Formula, Symmetry, Case, Method, Remark, Result, lab value
hafnium nitride (HfN), "P-6m2, hexagonal", -, "r2SCAN, from the Fermi surface", -, mean intraband plasma frequency 0.66 eV, "HfN (Fm-3m): plasma energy 8.01 eV (film, 295 K, Drude-Lorentz fit to published optical spectra)"
K2ZrTeO6, Fm-3m, -, r2SCAN+rVV10, -, calculated minimum direct energy gap 3.17 eV, -
Sn7Co3, "Im-3m, cubic", -, r2SCAN meta-GGA, -, E_form 0.1 eV per atom, -
iron metagermanate clinopyroxene, -, -, "HSE06, on the structure from r2SCAN+U", -, optical dielectric constant ε_∞ calculated with HSE06 3.65, -
SnScNaO4, "Pmc21, orthorhombic", -, HSEsol, -, calculated VBM–CBM gap 4.6 eV, -
AlCuGeSe4, "I-4, tetragonal", -, r2SCANh, -, E_form -0.6 eV per atom, -
shirokshinite (K0.5Na0.5MgSi2O5F), -, -, r2SCAN meta-GGA, -, optical dielectric constant 2.37; wavenumber of the lowest optical phonon at the Γ point 75 cm-1; maximum zone-center phonon frequency with LO-TO splitting 1148 cm-1, -
Al2Ca6O, "C2/m, monoclinic", -, r2SCAN meta-GGA, "without scattering by electrons or spins; metallic, and in good metals electrons carry most of the heat; the lattice part leaves out scattering by electrons, so may be too high", "aa component of the lattice thermal conductivity tensor at 300 K (BTE with r2SCAN force constants) 1.99 W/(m·K); BTE-calculated b-direction phonon thermal conductivity κ_ph at 300 K in r2SCAN 1.57 W/(m·K); c-axis lattice thermal conductivity at 300 K from the Boltzmann transport equation with r2SCAN 1.62 W/(m·K); lattice contribution to the thermal conductivity at 300 K (directional average, single isotope per element, r2SCAN + BTE) 1.79 W/(m·K); lattice contribution to the thermal conductivity at 300 K, maximized over direction (Boltzmann equation, r2SCAN functional) 2.14 W/(m·K)", -
Ga2Li2SiS6, "Fdd2, orthorhombic", -, DD-r2SCANH with spin-orbit coupling, -, calculated VBM–CBM gap 5.0 eV, -
TlRbSiS3, "C2/m, monoclinic", -, r2SCAN+rVV10, -, volume per atom 28 Å³ per atom, -
As2S2O9, "P21/c, monoclinic", -, r2SCAN meta-GGA, -, mass density 3.10 g/cc; energy above the lowest-energy combination of other phases -1 meV per atom; cohesion energy 4.13 eV per atom, -
IrUGe, "Pnma, orthorhombic", -, r2SCAN meta-GGA, -, mass density 14.63 g/cc; energy above the lowest-energy combination of other phases -104 meV per atom; cohesion energy 6.25 eV per atom; N(E_F) 0.49 per eV per atom, -
Pu2Si3, "Fmmm, orthorhombic", "wavelength: 555, thickness: 200", "r2SCAN, from the optical spectrum", -, free-carrier plasma energy 1.07 eV, -
TlPdTm4, "F-43m, cubic", -, r2SCAN meta-GGA, -, mass density 10.64 g/cc; energy above the lowest-energy combination of other phases -8 meV per atom; N(E_F) 0.94 per eV per atom, -
HfZnAl2, P4/mmm, (111) surface, r2SCAN meta-GGA, -, surface formation energy 1.7 J m-2, -
Ni5Si, "Cmmm, orthorhombic", -, r2SCAN meta-GGA, -, second-highest principal plasma energy divided by the highest 0.88; solar-weighted absorptance of a planar surface 32 %; daylight transmittance at a film thickness of 10 nm 20 %; LSPR quality factor −ε′/ε″ (λ = 250 nm) 0.00; reflectivity R(λ = 250 nm) 30 %; polarization contrast in reflectance at 250 nm 1 points, -